DFT results

[HSE06] Cd₂BeSSe₂ (P3m1, trigonal): theoretical smallest direct gap = 2.009 eV, hole mass (harmonic mean over directions) = 0.380 m_e
[LDA] inverse spinel MgIn₂O₄ (Imma, orthorhombic): theoretical smallest direct gap = 1.364 eV
[r²SCAN+rVV10] MgTe (R3̄m, rhombohedral), +2% uniaxial deformation along [112̄0], cell otherwise fixed: theoretical smallest direct gap = 2.611 eV; vs experiment: unstrained MgTe (F-43m): band gap = 3.6 eV
[HSE06] Na3TeF (Pm-3m): theoretical smallest direct gap = 3.405 eV
[r²SCAN] Sc₂InGaN₄ (Cmmm, orthorhombic): theoretical smallest direct gap = 1.032 eV
[HSE12] AcSCl (F4̄3m, cubic): theoretical smallest direct gap = 5.167 eV
[HSE06] LiMgH3 (R3c), +0.75% shear strain between [11-20] and [1-100]: theoretical smallest direct gap = 5.446 eV
[HISS+SOC] Li₃NbO₄ (I4/mmm, tetragonal), 6 GPa: theoretical smallest direct gap = 3.460 eV